Computed values

Within hybrid DFT (HSE06), Hf$_2$TaNiSi$_4$ [Pmm2] (remark: doubtful: it includes the strain energy of another functional's geometry) is found to have a formation energy from the elements of -0.4 eV per atom.

MoNbAs3 [C2/m] (-2.4% biaxial strain in the (100) plane, other dimensions held) was studied in DFT (r2SCAN), where its avg. NN distance r$_{NN}$ equals 2.504 angstrom, its shortest Mo–neighbor distance in the first coordination shell equals 2.483 angstrom and its d$_{max}$ from Mo to its first coordination shell equals 2.601 angstrom.

B$_4$NP$_2$As [Pm] was studied in GFN1-xTB (tight binding), where its K$_0$ equals 187 GPa.

Mo$_6$W$_5$Ru [Immm] was studied in DFT (r2SCAN), where its density of electronic states g(E) within roughly 0.4 eV on either side of the Fermi level equals 0.726 states/eV per atom.

Ag$_3$Cd$_2$PO$_6$ [C2/m] was studied in DFT (PBEsol) (remark: without LO-TO splitting), where its highest Γ-point phonon frequency equals 721 1/cm.

Within MACE-MPA-0 (machine-learned potential), SrMg$_2$Sb$_2$O$_8$ [R$\bar{3}$] is found to have an average volume per atom of 14 Å³/atom.

Ti$_3$Au$_2$In [P4/mmm] was studied in hybrid DFT (HSE06) (remark: doubtful), where its maximum site-projected spin moment equals 0.870 μB.

Within DFT (r2SCAN), Ba$_3$NiO$_4$ [R$\bar{3}$c] (+0.5% biaxial strain parallel to (0001)) is found to have a theoretical energy gap of 1.0 eV.

Within DFT (r2SCAN), Rb$_4$IrS$_4$ [C2/m] (fixed Cs$_4$IrS$_4$ cell) is found to have a Hill shear modulus of 5.65 GPa, a Young's modulus (Voigt–Reuss–Hill average) of 14.26 GPa, a maximum site-projected spin moment of 1.414 μB, an isotropic Poisson ratio (VRH) of 0.261, a longitudinal sound speed in the polycrystalline material of 2.270 km s⁻¹ and a v$_t$ (polycrystal) of 1.290 km s⁻¹.

Cd4Zn4Se7Te [Pmm2] (+1.5% shear strain between [001] and [100]) was studied in PET-OMat-S (machine-learned potential), where its E$_{strained}$ − E$_{unstrained}$ equals 0.491 meV atom⁻¹ and its tangential stress equals 0.394 GPa.

Within DFT (PBEsol), TaTiVMo5 [I4mm] is found to have an average volume per atom of 15 Å³/atom.

MgHgZn$_2$S$_3$Se [Cm] was studied in RS-DDH, where its theoretical energy gap equals 2.3 eV.

Within DFT (PBEsol), Ca$_2$MoO$_5$ [C2] is found to have a lowest q = 0 optical phonon frequency ν$_{opt}$ (minus sign if imaginary) of 156.0 1/cm.

Within rev-vdW-DF2, LiSbS [P21/m] is found to have a lowest q = 0 optical phonon frequency ν$_{opt}$ (minus sign if imaginary) of 40.43 1/cm.

Ba$_2$PbS$_3$ [P$\bar{3}$m1] (P$\bar{3}$m1 configuration, 17% heteroatomic pairs) was studied in DFT (PBEsol), where its average volume per atom equals 30 Å³/atom.

Within PBEsol+DMFT, Na$_2$SiMoN$_4$ [I$\bar{4}$] is found to have a largest persistent d-electron local moment in the paramagnet of 0.000 μB and a max. d-shell μ$_{inst}$ of 1.651 μB.

RuIr [P-3m1] (-1% biaxial strain in the (0001) plane) was studied in DFT (PBEsol), where its Fermi velocity averaged over the Fermi surface equals 5.282 10⁵ m/s, its E$_{strained}$ − E$_{unstrained}$ equals 6.575 meV atom⁻¹ and its average in-plane stress (tensile positive) equals -7.671 GPa.

In the lab, unstrained Mn2PtIn (inverse tetragonal Heusler, I-4m2) shows a saturation moment per atom of 0.4 μB (1.8 K, magnetometry). Mn2PtIn [F-43m] (on the lattice of Mn2CoIn) was studied in DFT (LDA), where its net magnetic moment μ equals 0.2 μB per atom.

Li$_2$CuPS$_4$ [I$\bar{4}$2m] was studied in DFT (r2SCAN), where its energy at which optical absorption first reaches 10 per micrometre equals 2.485 eV, its reflectivity R(λ = 589 nm) equals 22.04 %, its index of refraction at 589 nm equals 2.770, its optical constant k at λ = 589 nm equals 0.004, its index of refraction at 193 nm equals 2.344 and its optical constant k at λ = 193 nm equals 1.094.

Within WC, cubic CaVO$_3$ (fixed SrVO$_3$ cell) is found to have a density of electronic states g(E) within roughly 0.2 eV on either side of the Fermi level of 0.337 states/eV per atom.

Within DFT (LDA), TiMnSb [P4/nmm] is found to have a density of electronic states g(E) within roughly 0.2 eV on either side of the Fermi level of 0.553 states/eV per atom.

ZnZrO$_3$ (zinc zirconate) [R3c] was studied in DFT (PBEsol), where its hole effective mass (harmonic mean over directions) equals 2.646 m₀.

Al$_3$In$_2$N$_5$ [Immm] (fixed Sc$_3$In$_2$N$_5$ cell) was studied in rSCAN, where its theoretical energy gap equals 1.2 eV.

Within hybrid DFT (HSE06), Mg$_2$Ta$_2$O$_7$ [C2/m] is found to have a theoretical direct gap E$_g$,dir of 5.595 eV, a hole effective mass (harmonic mean over directions) of 1.496 m₀ and a median energy of optical transitions of 10.44 eV.

Within mBJ, Pb$_5$SnS$_5$Se [Pm] (remark: doubtful) is found to have a hole effective mass (harmonic mean over directions) of 0.163 m₀.

VMnGaC [P$\bar{3}$m1] was studied in DFT (PBEsol), where its density of electronic states g(E) within roughly 0.2 eV on either side of the Fermi level equals 0.548 states/eV per atom, its spin polarisation of the electronic states near the Fermi level equals -17.87 % and its maximum site-projected spin moment equals 2.182 μB.

Within MACE-MPA-0 (machine-learned potential), CrOs$_3$ [Pmmn] is found to have an average volume per atom of 14 Å³/atom.

Sn$_8$GaN$_4$ [I4/m] was studied in MACE-MPA-0 (machine-learned potential), where its lowest q = 0 optical phonon frequency ν$_{opt}$ (minus sign if imaginary) equals -51.81 1/cm.

Within DFT (r2SCAN), Rb$_3$NiO$_2$ [P4$_2$/mnm] (moments aligned ferromagnetically) is found to have a maximum site-projected spin moment of 0.857 μB.

Nb4InAlC2 [P-6m2] (on the lattice of V4InAlC2) was studied in DFT (r2SCAN), where its theoretical energy gap equals 0.0 eV.

V$_2$PdAuS$_4$ [P$\bar{3}$m1] was studied in hybrid DFT (HSE06), where its theoretical energy gap equals 0.0 eV.

MgMnCoPt [F$\bar{4}$3m] was studied in PBEsol+DMFT, where its largest persistent d-electron local moment in the paramagnet equals 3.621 μB and its max. d-shell μ$_{inst}$ equals 3.760 μB.